Simulation summary

Y4As2Se3 (P-3m1), Cl on Se's site
functional: a hydrogen-like model (on r²SCAN+rVV10's band mass)
remark: a hydrogen-like estimate
EC − ED for the Cl donor: 0.03 eV
deepest defect energy level (above the VBM or below the CBM, whichever is closer): 0.03 eV

Ba4Cu5Ag (Amm2), (001) surface
functional: PBEsol
E_surf: 0.3 J m⁻²

copper(II) selenide (P63mc, no. 186)
functional: HSE06
calculated band gap: 0.0 eV

Ce4FeCo3Si4 (P-42m)
functional: r2SCAN
E_f: -0.6 eV/atom

PtY4S2(010) surface (Cmcm, no. 63)
functional: r2SCAN
E_surf: 1.0 J m⁻²

Nb5Ti14O4N17 (P-1, no. 2)
functional: r2SCAN
V/N: 10 A^3/atom

α-magnesium orthogermanate
functional: r²SCAN+rVV10
V/N: 11 A^3/atom
experiment: Mg2GeO4 (Fd-3m): volume 10.01 Å³/atom (diffraction)

BiFeB2O6 (R-3, no. 148)
functional: r²SCAN+U
V/N: 11 A^3/atom

copper aluminum ditelluride (P-3m1, no. 164)
functional: r2SCAN
mass density: 4.96 g cm⁻³
ΔE vs. competing phases: 117 meV atom⁻¹
E_coh per atom: 3.31 eV/atom
experiment: CuAlTe2 (chalcopyrite, I-42d): density 5.5 g/cm³

Sn2BaO5 (P-1, no. 2)
functional: r²SCAN for the defects, against the other code's G0W0 band edges
p-type Fermi-level pinning energy relative to the G₀W₀ valence band maximum: 1.91 eV

GdBO3 (C2/c)
functional: r2SCAN
V/N: 11 A^3/atom
experiment: volume 11.34 Å³/atom (293 K, diffraction)

MnLa2O4 (P42/ncm, no. 138)
functional: r²SCAN+U
E_f: -3.2 eV/atom

Sc3K3Po2Se4 (C2/m, no. 12), neutral Se vacancy defect, Se-rich
functional: r2SCAN
defect formation enthalpy ΔHf: 4.5 eV

ordered TiGe0.5Si1.5(021) surface (C2, no. 5)
functional: r2SCAN
E_surf: 1.8 J m⁻²

GaGeH3CO3 (P-1, no. 2)
functional: r²SCAN+D4
V/N: 12 A^3/atom

RhGa2ScO6 (P21/m, no. 11)
functional: HSE06
calculated Eg^dir: 3.53 eV
calculated fundamental gap including spin–orbit effects: 3.40 eV